BaZrPbO5 [#15], (100) in-plane biaxial strain of +1%
functional: HSE
unit-cell edge length a: 7.393 Å
unit-cell edge length b: 10.10 Å
lattice parameter c: 7.952 Å
ρ: 6.293 g/cm^3
⟨d_NN⟩: 2.131 Å
smallest first-neighbour distance of lead: 2.044 Å

In2AlSe4 [#121]
functional: MS-PBEl
D(E) averaged from about 0.4 eV below to about 0.4 eV above E_F: 0.303 states/eV per atom

Ba2TlVO6 [R-3]
functional: r²SCAN
remark: doubtful; without LO-TO splitting
ω_max(Γ): 749 cm-1

BaSr3Zr4O12 [#38]
functional: r²SCAN
unit-cell edge length a: 8.270 Å
unit-cell edge length b: 8.240 Å
lattice parameter c: 8.328 Å
ρ: 5.601 g/cm^3
⟨d_NN⟩: 2.209 Å

Mn2Mg5Ga [#55]
functional: GGA-PBEsol
D(E) averaged from about 0.4 eV below to about 0.4 eV above E_F: 0.578 states/eV per atom
spin polarisation in the vicinity of the Fermi level: -37.34 %
maximum local spin moment: 3.469 Bohr magnetons

Al6NP3As2 [#6]
functional: r²SCAN
ΔH_f: -0.7 eV atom⁻¹

Ag7Pd2Sn2Sb [#164], P = 12 GPa
functional: MS2
D(E) averaged from about 0.4 eV below to about 0.4 eV above E_F: 0.268 states/eV per atom

LiZr2Mo [#123]
functional: r²SCAN
ρ: 5.838 g/cm^3
⟨d_NN⟩: 2.911 Å
unit-cell edge length a: 3.357 Å
lattice parameter c: 7.202 Å
average distance from the Li site to its 14 nearest neighbors: 3.265 Å

red copper oxide [#74]
functional: GGA-PBEsol
D(E) averaged from about 0.2 eV below to about 0.2 eV above E_F: 0.124 states/eV per atom

niobium(II) oxide [#221], shear strain of +6.75% between the [001] and [110] directions
functional: PET-MAD-S 1.6 (machine-learned potential)
strain energy per atom: 15.08 meV atom⁻¹
shear stress: 5.772 GPa

BaCuZnGe2 [#119]
functional: GGA-PBEsol
D(E) averaged from about 0.2 eV below to about 0.2 eV above E_F: 0.315 states/eV per atom
Hill shear modulus: 41.16 GPa
modulus of elasticity (Hill average): 102.9 GPa
elastic modulus C11: 126.4 GPa
elastic modulus C12: 35.36 GPa
elastic modulus C13: 48.57 GPa

Ge2Si2C [#44], P = 12 GPa
functional: OFR2
D(E) averaged from about 0.2 eV below to about 0.2 eV above E_F: 0.092 states/eV per atom

cupric molybdate [#63], +2.4% strain along the [100] axis, no transverse cell relaxation
functional: HSE03
maximum local spin moment: 0.767 Bohr magnetons

AuCu2Al [F-43m]
functional: RPA@r2SCAN
ΔH_f: -0.2 eV atom⁻¹

K2CrCl2Br2 [#139]
functional: GGA-PBEsol
D(E) averaged from about 0.2 eV below to about 0.2 eV above E_F: 0.141 states/eV per atom
spin polarisation in the vicinity of the Fermi level: 100 %
maximum local spin moment: 3.412 Bohr magnetons

Ba3Ti2O7 [#44], (010) in-plane biaxial strain of -3%
functional: DFT-LDA
computed direct band gap: 1.960 eV

octahydridosilsesquioxane (Si2O3H2)
functional: DFT-LDA
computed band gap: 6.0 eV

ordered WSe1.5Te0.5 [#187]
functional: SCAN+rVV10
computed direct band gap: 0.803 eV

MoCoSi4 [#166]
functional: r²SCAN
cell volume per atom: 14 Å³ per atom

ordered In0.75Ga0.25Se [#156], -0.8% [11-20] uniaxial strain
functional: r2SCAN+D3(BJ)
effective mass of electrons: 0.13 m_e

Ni6Cu2Sn4BiSb [P1], on the lattice of Ni6Au2Sn4BiSb
functional: HSE
computed band gap: 0.0 eV

Zn4Sn3SiP8 [#5], (001) in-plane biaxial strain of +2.4%
functional: HSE
maximum first-shell bond length around tin: 2.569 Å
strain perpendicular to the (001) plane: -1.232 %

B2 MgLa [#221]
functional: optB88-vdW
cell volume per atom: 31 Å³ per atom
expt.: volume 31.05 Å³/atom (diffraction)

melilite-type Sr2MnGe2OS6, FM state
functional: r²SCAN
ΔH_f: -1.5 eV atom⁻¹